First-principles data

crystal & symmetry & case & observed & functional & result \\
\hline
Co$_{2}$Fe$_{2}$Li$_{3}$O$_{8}$ & P$\bar{1}$ & - & - & HSE06 & calculated E$_{g}$ (direct) 2.60 eV \\
AgAsS & Pnma & - & - & GW (G0W0 from HSE06) & calculated E$_{g}$ (direct) 1.10 eV; calculated energy gap including spin-orbit interaction 0.96 eV; calculated E$_{g}$^dir (with SOC) 1.09 eV \\
La$_{2}$O$_{5}$Si & C2/c & - & La2O5Si (P21/c): optical gap 4.94 eV (undoped, indirect-allowed Tauc plot, diffuse reflectance) & GW (G0W0 from r2SCAN) & calculated E$_{g}$ (direct) 6.91 eV; calculated energy gap including spin-orbit interaction 6.91 eV; calculated E$_{g}$^dir (with SOC) 6.91 eV \\
BiO$_{12}$Pb$_{3}$V$_{3}$ & Cc & r²SCAN-relaxed geometry & - & G0W0 from HSE06 & calculated E$_{g}$ (direct) 4.50 eV \\
Cu$_{3}$K$_{3}$S$_{7}$Th$_{2}$ & Cmcm & r²SCAN-relaxed geometry & optical gap 2.49 eV (at an unstated temperature, by optical spectroscopy) & G0W0 from r2SCAN, plus r2SCAN's shift by spin-orbit coupling & calculated E$_{g}$ (direct) 2.66 eV \\
Cu3N & Pm-3m & on the r2SCAN structure & Cu3N (Pm-3m): smallest direct gap 1.9 eV (direct Tauc gap, N-rich film sputtered in N2+Ar at 5.0 Pa, surface oxidised, transmission) & G0W0 from r2SCAN & calculated E$_{g}$ (direct) 1.41 eV \\
Y2CoFeO6 & C2/m & - & - & HSE06 & calculated E$_{g}$ (direct) 3.46 eV \\
Ag$_{2}$BaS$_{4}$Sn & I222 & r²SCAN-relaxed geometry & - & G0W0 from r2SCAN, plus r2SCAN's shift by spin-orbit coupling & calculated E$_{g}$ (direct) 2.43 eV \\